Computed values

Ta2SiO6 (P42/mnm), temperature: 300, grain: 20 by Boltzmann equation in r²SCAN → BTE-calculated mean phonon thermal conductivity κph at room temperature using the r²SCAN functional 26.26 W/mK, minimum over directions of the lattice thermal conductivity κl at room temperature from r2SCAN Boltzmann transport 24.86 W/mK, highest-to-lowest directional ratio of lattice thermal conductivity κl at room temperature obtained by solving the BTE with r2SCAN force constants 1.17, average relative linewidth ⟨Γ/ω⟩ at room temperature from the r2SCAN phonon Boltzmann equation 0.84 %, relative coherence contribution to the lattice thermal conductivity at room temperature (BTE, r2SCAN) 1.08 %, mean phonon thermal conductivity κph at room temperature and 20 nm grain size calculated with the r2SCAN functional 6.9 W/mK
cubic ScIr2Al (Fm-3m, #225) by r²SCAN → ΔHf -1.1 eV atom⁻¹
trigonal In2SnSe3 (P-3m1, #164) by r²SCAN → D_calc 6.26 g/cm³, cohesive energy 3.09 eV atom⁻¹, density of states at the Fermi energy 0.38 per eV per atom
ZnAl4As4Se (R3m), temperature: 300 by Boltzmann equation in PET-MAD, on a structure that the potential relaxed and DFT didn't → MLIP-BTE fraction of phonon thermal conductivity arising from intermode tunneling at room temperature 0.61 %, fraction of the scattering of heat-carrying phonons arising from four-phonon (4ph) processes at room temperature in a Boltzmann transport calculation with a machine learning interatomic potential (MLIP) 11.7 %, phonon mean free path at 50% cumulative lattice thermal conductivity at room temperature (BTE, machine-learning potential) 129.2 nm, lattice thermal conductivity along the a axis at room temperature from the Boltzmann transport equation with a machine learning interatomic potential 27.59 W/mK, lattice contribution to the thermal conductivity along b at room temperature (Boltzmann transport, ML interatomic potential) 27.59 W/mK, c-axis lattice thermal conductivity at room temperature from the Boltzmann transport equation with a machine-learned potential 16.02 W/mK
hexagonal CsTa3Te3 (P63/m, #176) by r²SCAN → maximum atomic magnetic moment μ_max 0.39 Bohr magnetons, μ0M 0.00 T, magnitude of the spin polarization at the Fermi level 0.00 %, energy of the lowest non-ferromagnetic order relative to the ferromagnetic state -26 meV per magnetic atom
CdZnTe2 (I-42d) by DD-RSH-CAM with spin-orbit coupling → theoretical excess of the smallest direct bandgap over the fundamental bandgap at the DD-RSH-CAM level 0.00 eV
orthorhombic K2ReN3 (Cmcm, #63) by G₀W₀@r²SCAN (with r²SCAN's spin-orbit coupling added) → theoretical minimum direct band gap (G0W0+SOC) 1.95 eV, theoretical offset of the smallest direct gap above the band gap in G0W0 with SOC 0.10 eV
ζ-Ta4C3 (R-3m, #166) by GGA-PBEsol → ΔHf -0.7 eV atom⁻¹
tetragonal CoNi (I41/amd, #141) by r²SCAN → rigidity modulus 112 GPa, E-modulus 287 GPa; vs measured: CoNi (fcc, Fm-3m): shear modulus = 69.6 GPa, Young's modulus = 183.4 GPa (tensile test)
Ag3Au2Sb (P-62m) by r²SCAN+rVV10 → atomic volume 18 Å³/atom
Lu2Si2O7 (C2/m) by r²SCAN → compression modulus 160 GPa
ThBiSb (Pnma) by r²SCAN+rVV10 → compression modulus 76 GPa
Fe2VAl (P4/mmm) by r²SCAN → atomic volume 11 Å³/atom
monoclinic BeAl4S7 (C2/m, #12) by r²SCAN → ΔHf -1.1 eV atom⁻¹
WC-type MoC by GGA-PBEsol → 300 K nanowire resistivity for a square cross section 8 nm on a side 19.2 μΩ cm
La2B8O15 (P2/c) by r²SCAN (remark: without LO-TO splitting) → highest-frequency Γ mode without LO–TO splitting 1288 cm^-1
monoclinic WO3 (P2/c, #13) by r²SCAN → D_calc 7.14 g/cm³, ΔE vs. competing phases -47 meV atom⁻¹, cohesive energy 6.43 eV atom⁻¹; vs measured: WO3 (P21/c): density = 7.16 g/cm³, cohesive energy = 2439.8 kJ/mol (atomisation enthalpy at 298 K)
monoclinic BaSr2HgHf2Zr2O12 (C2, #5) by r²SCAN → total magnetic moment per atom 0.0 Bohr magnetons per atom
monoclinic CsMoOBr2F3 (C2/m, #12) by rev-vdW-DF2 → total magnetic moment per atom 0.0 Bohr magnetons per atom
cubic CsVN2 (Fd-3m, #227), temperature: 300 by r²SCAN → lattice thermal conductivity κL in the c direction at room temperature from the phonon BTE with the r2SCAN functional 8.47 W/mK
rhombohedral BaSr3Zn4Sn19 (R3m, #160) by r²SCAN → compression modulus 43 GPa
chalcopyrite ZnSnAs2 (I-42d) by HSE06+D3 → ΔHf -0.2 eV atom⁻¹; vs measured: formation enthalpy = -58.6 kJ/mol, or -0.152 eV/atom
tetragonal NaCaCu2Sb2 (P4mm, #99) by r²SCAN+rVV10 → theoretical electronic band gap 0.0 eV
rhombohedral LiMo2N3 (R-3m, #166) by a learned potential, on a structure that the potential relaxed and DFT didn't → V_MLIP (MLIP-relaxed geometry, not DFT-relaxed) 9.41 Å³/atom, formation energy from a machine-learning potential on its own relaxed structure without DFT relaxation -0.578 eV atom⁻¹, ML-potential decomposition energy (negative if stable, structure relaxed by the potential and not by DFT) -38 meV atom⁻¹
rhombohedral KNa11Al4F24 (R3, #146) by r²SCAN → atomic volume 12 Å³/atom
(11-23) rhombohedral YCu3S3 surface (R-3, #148) by r²SCAN → surface formation energy 0.4 J/m2
DyBi (Fm-3m) by r²SCAN → atomic volume 31 Å³/atom
L12 TiIr3 by r²SCAN → atomic volume 14 Å³/atom; vs measured: volume = 14.21 Å³/atom (diffraction)
hexagonal WSeS (P-6m2, #187), temperature: 300 by Boltzmann equation in the hybrid HSE06+D3 (remark: relaxed again to a volume 8% smaller than its try's) → mean phonon thermal conductivity at room temperature from Boltzmann transport with the HSE06 hybrid functional 78.27 W/mK, κL along the lowest-κ direction at room temperature (HSE06, BTE) 3.92 W/mK, ratio of maximum to minimum directional lattice thermal conductivity at room temperature from the Boltzmann transport equation with HSE06 29.45, HSE06-BTE average phonon linewidth normalized by frequency at room temperature 0.10 %, relative coherence contribution to the lattice thermal conductivity at room temperature (BTE, HSE06) 0.00 %
monoclinic FeNbO4 (P21/c, #14) by r²SCAN+U, with HSE06's ε∞ → top of the phonon spectrum at Γ with the LO–TO correction applied 839 cm^-1
tetragonal GaO (P42/m, #84) by r²SCAN → total magnetic moment per atom 0.0 Bohr magnetons per atom
monoclinic La3BiO3 (C2/c, #15) by r²SCAN → ΔHf -3.1 eV atom⁻¹